Calculated properties

We ran DFT-LDA on a Sc atom occupying a Ta lattice site in monoclinic LaTaO$_{4}$ (1 in 4) (remark: doubtful: it includes the strain energy of another functional's geometry) and found that its substitution energy E$_{sub}$ is 4.3 eV.
We ran SevenNet-l3i5 (machine-learned potential) on Sr$_{4}$Ir$_{2}$CoPt in Pm, no. 6 and found that its alloy formation enthalpy from the R3m parent compounds Sr$_{2}$IrPt and Sr$_{2}$IrCo is -12.13 meV per atom.
When YPt$_{2}$Ge$_{2}$ in P4/nmm, no. 129 is calculated with optB88-vdW, the DOS within ~0.4 eV of E$_{F}$ is 0.513 states/eV per atom.
We ran r2SCAN meta-GGA on Mg$_{2}$Sn$_{2}$GeO$_{8}$ in C2, no. 5 and found that its formation enthalpy is -2.2 eV/atom.
We ran r2SCAN meta-GGA on the (110) surface of SrNiAl2 in Cmcm (7.7 Å film) and found that its ⟨d$_{NN}$⟩ is 2.585 angstrom, its film thickness measured between the outermost atomic centers is 5.117 angstrom and its shortest interatomic distance is 2.398 angstrom.
When Sc$_{2}$S$_{3}$ in C2/c, no. 15 is calculated with HSE06 hybrid DFT, the calculated largest energy gap near the Fermi level is 1.946 eV and the calculated ε(lowest unoccupied) − ε(highest occupied) is 1.946 eV. Experimentally, Sc2S3 (Fddd) has a band gap of 2.78 eV.
We ran DFT (PBEsol) on a neutral interstitial O atom in Mo$_{2}$Si in I4/mcm, no. 140 (24-atom cell, Si-rich) and found that its formation enthalpy is -0.2 eV.
We ran r2SCAN meta-GGA on a neutral Li-site vacancy (site 2 of 3) in Li$_{3}$MoO$_{3}$F$_{3}$ in R3, no. 146 (40-atom cell) and found that its average outward relaxation of the first-neighbor shell around the defect is 0.113 angstrom and its displacement d$_{max}$ of the most displaced host atom is 0.134 angstrom.
We ran DFT (PBEsol) on a neutral Sc-site vacancy (13-fold site) in Sc$_{4}$CSe$_{3}$ in Cmmm, no. 65 (32-atom cell, from the pure elements) and found that its formation enthalpy is 3.4 eV.
When the (110) surface of ScAg4 in I4/m (4.6 Å film) is calculated with r2SCAN meta-GGA (remark: doubtful), the DOS within ~0.2 eV of E$_{F}$ is 0.521 states/eV per atom.
When InGa$_{3}$P$_{4}$ in P$\bar{4}$m2, no. 115 is calculated with HSE06 hybrid DFT, the calculated largest energy gap near the Fermi level is 2.160 eV and the calculated ε(lowest unoccupied) − ε(highest occupied) is 2.160 eV.
When Mg$_{2}$Ac$_{4}$Ni$_{2}$O$_{11}$N in Pm, no. 6 (close pair) is calculated with PET-OMat-S (machine-learned potential), the pairwise interaction energy ΔE$_{int}$ (positive = repulsive) is -4.013 eV.
We ran HSE06 hybrid DFT on Zr2NiPt in Pmc21 and found that its DOS within ~0.4 eV of E$_{F}$ is 0.572 states/eV per atom.
We ran DFT (PBEsol) on BaMg$_{2}$S$_{3}$ in Immm, no. 71 and found that its calculated largest energy gap near the Fermi level is 1.821 eV and its calculated ε(lowest unoccupied) − ε(highest occupied) is 1.821 eV.
When TiAl$_{2}$ in Pmmn, no. 59 is calculated with r2SCAN meta-GGA, the V/N is 16 Å3/atom. When TiAl2 (Cmmm) is measured, the volume is 16.09 Å³/atom (diffraction).
We ran OFR2 on VPd$_{3}$ in Pm$\bar{3}$m, no. 221 and found that its net spin moment is 0.3 Bohr magnetons per atom.